When Zn3CdTe4 in R3m, #160 (uniaxial ε_[11-20] = +4.5%, ε⊥ = 0) is calculated with DFT (r2SCAN) (remark: without LO-TO splitting), the highest zone-center phonon frequency is 185 cm⁻¹.

When LaRu2GeSi in I4mm is calculated with PET-OMat-S (machine-learned potential) (remark: without LO-TO splitting), the highest zone-center phonon frequency is 379 cm⁻¹.

When Ga3NiRu2Zr3 in P-62m, #189 is calculated with PET-OMat-S (machine-learned potential) (remark: without LO-TO splitting), the highest zone-center phonon frequency is 224 cm⁻¹.

We ran DFT (r2SCAN) on orthorhombic SnS in Pnma, #62 (remark: without LO-TO splitting) and found that its highest zone-center phonon frequency is 295 cm⁻¹.

We ran DFT (r2SCAN) on Ga2AlP2As in I-4m2 (remark: without LO-TO splitting) and found that its highest zone-center phonon frequency is 439 cm⁻¹.

We ran DFT (PBEsol) on TlLi5O4 in P2/m, #10 (remark: without LO-TO splitting) and found that its highest zone-center phonon frequency is 583 cm⁻¹.

When SnBe2SiAs4 in I-4, #82 ((110) biaxial strain, ε = +1.6%) is calculated with PET-OMat-S (machine-learned potential) (remark: without LO-TO splitting), the highest zone-center phonon frequency is 519 cm⁻¹.

We ran DFT (r2SCAN) on NiZr2Si2 in Immm, #71 (remark: without LO-TO splitting) and found that its highest zone-center phonon frequency is 387 cm⁻¹.

We ran DFT (PBEsol) on 2H-NiBaO3 ((0001) biaxial strain, ε = +2%) (remark: without LO-TO splitting) and found that its highest zone-center phonon frequency is 636 cm⁻¹.

We ran SevenNet-l3i5 (machine-learned potential) on TiMoRu in P4/nmm (remark: without LO-TO splitting) and found that its highest zone-center phonon frequency is 287 cm⁻¹.

We ran rigid-ion Morse (force field) on Sr2Mg3O5 in Immm (remark: without LO-TO splitting) and found that its highest zone-center phonon frequency is 632 cm⁻¹.

When Al3Ge in Fm-3m, #225 is calculated with hybrid DFT (HSE06) (remark: without LO-TO splitting), the highest zone-center phonon frequency is 232 cm⁻¹.

We ran GAM on SnPb4S4Se in R-3m, #166 ((0001) biaxial strain, ε = -2%) (remark: without LO-TO splitting) and found that its highest zone-center phonon frequency is 222 cm⁻¹.

We ran DFT-LDA on rutile SnO2 ((100) biaxial strain, ε = -3.6%) (remark: without LO-TO splitting) and found that its highest zone-center phonon frequency is 773 cm⁻¹. When unstrained SnO2 (rutile, P42/mnm) is measured, the highest zone-centre phonon is 779.2 cm⁻¹ (powder, Raman).

When Rh2CoSb in I4/mmm is calculated with hybrid DFT (HSE06) (remark: without LO-TO splitting), the highest zone-center phonon frequency is 226 cm⁻¹.

When Al5Ru3 in Amm2, #38 is calculated with DFT (PBEsol) (remark: without LO-TO splitting), the highest zone-center phonon frequency is 417 cm⁻¹.

When Ni5Os in Cmmm, #65 is calculated with DFT (PBEsol) (remark: without LO-TO splitting), the highest zone-center phonon frequency is 284 cm⁻¹.

When TiHfB2 in Amm2 is calculated with SevenNet-l3i5 (machine-learned potential) (remark: without LO-TO splitting), the highest zone-center phonon frequency is 586 cm⁻¹.

When Al2BNP2 in Cm, #8 is calculated with DFT (PBEsol) (remark: without LO-TO splitting), the highest zone-center phonon frequency is 867 cm⁻¹.

When Zn2GeO4 in Cmmm (on the lattice of Zn2SnO4) is calculated with DFT (r2SCAN) (remark: doubtful: two programs disagree under PBEsol; without LO-TO splitting), the highest zone-center phonon frequency is 642 cm⁻¹. In experiments on unstrained Zn2GeO4 (R-3), the highest zone-centre phonon is 802 cm⁻¹ (micro-Raman).

When SrMgAu2Al2 in P-3m1 is calculated with DFT (r2SCAN) (remark: without LO-TO splitting), the highest zone-center phonon frequency is 306 cm⁻¹.

We ran DFT (r2SCAN) on AlGaB2As4 in Amm2, #38 (remark: without LO-TO splitting) and found that its highest zone-center phonon frequency is 613 cm⁻¹.

We ran DFT (PBEsol) on GaAg2Ce in Fm-3m, #225 (remark: without LO-TO splitting) and found that its highest zone-center phonon frequency is 145 cm⁻¹.

When NbGaO4 in I-4, #82 is calculated with DFT (PBEsol) (remark: without LO-TO splitting), the highest zone-center phonon frequency is 1012 cm⁻¹.

We ran hybrid DFT (HSE06) on AlSr2SbO6 in I4/m, #87 (remark: without LO-TO splitting) and found that its highest zone-center phonon frequency is 828 cm⁻¹.

When AgPtMg2 in P4/mmm, #123 is calculated with DFT (PBEsol) (remark: without LO-TO splitting), the highest zone-center phonon frequency is 288 cm⁻¹.

When AgZn2BaGe in I4mm, #107 is calculated with DFT (PBEsol) (remark: without LO-TO splitting), the highest zone-center phonon frequency is 180 cm⁻¹.

When Al5InN4As2 in R3, #146 (+2.4% biaxial strain parallel to (0001), zero out-of-plane strain) is calculated with DFT (r2SCAN) (remark: without LO-TO splitting), the highest zone-center phonon frequency is 754 cm⁻¹.

When Mg2Cd3Se5 in R-3m is calculated with DFT (PBEsol) (remark: without LO-TO splitting), the highest zone-center phonon frequency is 293 cm⁻¹.

We ran DFT (PBEsol) on Cd2ZnS2Te in P3m1 (remark: without LO-TO splitting) and found that its highest zone-center phonon frequency is 294 cm⁻¹.

We ran DFT (PBEsol) on GaAsS4 in I-4 (at 3 GPa) (remark: without LO-TO splitting) and found that its highest zone-center phonon frequency is 404 cm⁻¹.

When Al4P2AsSb in P-4m2, #115 is calculated with PET-OMat-S (machine-learned potential) (remark: without LO-TO splitting), the highest zone-center phonon frequency is 419 cm⁻¹.